Computed values

When V3Ta2Si (#194) (+3% biaxial strain in the (0001) plane) is calculated with SevenNet-0 (machine-learned potential), the average volume per atom is 15.2 Å3/atom.
Experiment gives PbI2 (P63mc) a volume of 41.84 Å³/atom (diffraction). We ran rVV10 on 4H-PbI2 and found that its average volume per atom is 42.8 Å3/atom.
We ran GGA-PBE on Al7CCl12 (#148) and found that its average volume per atom is 22.1 Å3/atom.
We ran r2SCAN+rVV10 on ordered Sc0.6In0.2Ga0.2N (#160) and found that its average volume per atom is 11.2 Å3/atom.
When Bi2Sc2AsCl (#156) is calculated with r2SCAN+D3(BJ), the average volume per atom is 26.3 Å3/atom.
In the lab, Bi (R-3m) shows a volume of 35.39 Å³/atom (diffraction). When Bi (#194) is calculated with rSCAN, the average volume per atom is 31.4 Å3/atom.
We ran MACE-MPA-0 (machine-learned potential) on BaRu2Bi2 (I4/mmm) and found that its average volume per atom is 25.5 Å3/atom.
When B2 AlPd (at 20 GPa) is calculated with rSCAN, the average volume per atom is 13.0 Å3/atom.
We ran GGA-PBEsol on PbZnSSe (#156) and found that its average volume per atom is 27.5 Å3/atom.
When ordered CdMnSe0.5Te1.5 (#8) (+1.5% biaxial strain in the (001) plane) is calculated with SevenNet-0+D3(BJ) (machine-learned potential), the average volume per atom is 31.2 Å3/atom.
We ran GGA-PBEsol on NiCo2 (#164) and found that its average volume per atom is 10.4 Å3/atom.
We ran MACE-MPA-0+D3(BJ) (machine-learned potential) on ordered MoS0.75Se1.25 (#156) (-0.8% biaxial strain in the (0001) plane) and found that its average volume per atom is 19.1 Å3/atom.
We ran GGA-PBE on MnCoPdNi (Pmmm) and found that its average volume per atom is 12.7 Å3/atom.
When NbV (Pm-3m) is calculated with PET-OMat-S (machine-learned potential), the average volume per atom is 16.0 Å3/atom.
We ran GGA-PBEsol on BaSrO2 (P4/mmm) (at 6 GPa) and found that its average volume per atom is 18.1 Å3/atom.
When ordered Mg0.75Zn0.25O (#221) is calculated with LAK, the average volume per atom is 9.5 Å3/atom.
We ran GGA-PBEsol on ordered GaP0.4As0.4Sb0.2 (#160) and found that its average volume per atom is 22.7 Å3/atom.
We ran GGA-PBE on Ga2Al3BN6 (P3m1) and found that its average volume per atom is 10.3 Å3/atom.
We ran PET-OMat-S (machine-learned potential) on Sn2PbCaSe6 (#123) and found that its average volume per atom is 29.7 Å3/atom.
When Ti2ZrPb3O9 (#6) (-0.8% biaxial strain in the (010) plane) is calculated with GGA-PBE, the average volume per atom is 14.2 Å3/atom.
When GeSi3C3Sn (Pm) is calculated with LDA, the average volume per atom is 13.6 Å3/atom.
As measured, unstrained ZrSrO3 (Pnma) has a volume of 13.79 Å³/atom (diffraction). We ran GGA-PBEsol on orthorhombic perovskite ZrSrO3 (#62) (+1.5% uniaxial strain along [010]) and found that its average volume per atom is 13.8 Å3/atom.
When zinc-blende GeC (F-43m) is calculated with GGA-PBEsol, the average volume per atom is 11.9 Å3/atom.
We ran GGA-PBEsol on V2Nb3TaC3 (#8) and found that its average volume per atom is 12.7 Å3/atom.
Experimentally, Mg (P63/mmc) has a volume of 23.79 Å³/atom (diffraction). When Mg (#166) is calculated with r²SCAN, the average volume per atom is 22.5 Å3/atom.
When Ru9Pt (P-6m2) (at 3 GPa) is calculated with GGA-PBEsol, the average volume per atom is 13.4 Å3/atom.
When RuPt (R-3m) is calculated with r²SCAN, the average volume per atom is 14.4 Å3/atom.
When Sn2Pb3S5 (#12) is calculated with GGA-PBEsol, the average volume per atom is 24.8 Å3/atom.
We ran PET-OMat-S (machine-learned potential) on SnMn2S4 (#65) (+1.2% biaxial strain in the (001) plane) and found that its average volume per atom is 20.5 Å3/atom.
We ran PET-OMAD-S (machine-learned potential) on SbAlPAs (#156) and found that its average volume per atom is 26.6 Å3/atom.
Experimentally, CdCsCl3 (Pm-3m) has a volume of 28.12 Å³/atom (diffraction). When cubic CdCsCl3 is calculated with BLYP, the average volume per atom is 32.5 Å3/atom.
We ran GGA-PBEsol on ordered Ge0.8Si0.2 (#74) (-3% biaxial strain in the (001) plane) and found that its average volume per atom is 21.3 Å3/atom.